Calculations on 2H-carborundum (space group P6$_3$mc) with TASK yield a theoretical electronic band gap of 3.04 eV. As measured, it has a band gap of 3.2 eV (2H).
Calculations on indium monoantimonide (space group Cmcm) (+2.4% isotropic strain within the (010) plane) with HSE06 hybrid DFT yield a theoretical electronic band gap of 0.00 eV. Experimentally, unstrained InSb (sphalerite, F-43m) has a band gap of 0.18 eV (at Γ).
With r2SCANh, we obtain for the potassium indium selenide KInSe$_2$ (space group I$\bar{4}$m2) a theoretical electronic band gap of 1.91 eV. As measured, KInSe2 (C2/c) has a band gap of 2.71 eV (film, UV/visible spectroscopy).
Calculations on Ba3OS2 (space group P-3m1) with HSE06 hybrid DFT yield a theoretical electronic band gap of 3.11 eV.
Calculations on the strontium gold copper germanide SrAuCuGe$_2$ (space group I$\bar{4}$m2) with HSE12 yield a theoretical electronic band gap of 0.00 eV.
Calculations on CoPdNi$_4$ intermetallic (space group Cmmm) (+2.25% isotropic strain within the (001) plane) with HISS (remark: doubtful: the cell isn't fully relaxed) yield a theoretical electronic band gap of 0.00 eV.
With HSE06 hybrid DFT, we obtain for NaLi2N9 (space group C2/m) a theoretical electronic band gap of 5.13 eV.
Calculations on CNb$_2$Se$_2$ (space group R$\bar{3}$m) with DFT-LDA yield a theoretical electronic band gap of 0.00 eV.